chalcopyrite silver indium telluride, at p = 3 GPa; mTASK; calculated E_g (direct) 1.180 eV [lab value: AgInTe2 (I-42d) at ambient pressure: smallest direct gap 1.12 eV (300 K, absorption)]
HgZn3STe3 in R3m, no. 160, ε_biax = +0.75% in the (0001) plane; DFT-HSE06; calculated E_g (direct) 0.592 eV
HfTiGe2O8 in Imm2, no. 44, +1.5% (001) biaxial strain, out-of-plane dimension fixed; HSE12s; calculated E_g (direct) 3.763 eV
Sb4S3Te3 in Cm, no. 8; r²SCAN+rVV10; calculated E_g (direct) 0.806 eV
Hf4Se2TeS5 in Cm, no. 8; GW (G0W0@r²SCAN); calculated E_g (direct) 1.354 eV
β-silver gallium oxide, ε_biax = +0.5% in the (100) plane; DFT-HSE06; calculated E_g (direct) 1.929 eV; median ħω of optical transitions 8.864 eV [lab value: unstrained AgGaO2 (Pna21): band gap 2.19 eV (powder)]
copper hydride (CuH) in P6_3mc, no. 186, ε_biax = +1.2% in the (0001) plane; WC; calculated E_g (direct) 1.400 eV
ZnCdHg4Se2Te4 in C2, no. 5; evGW0@r²SCAN; calculated E_g (direct) 2.261 eV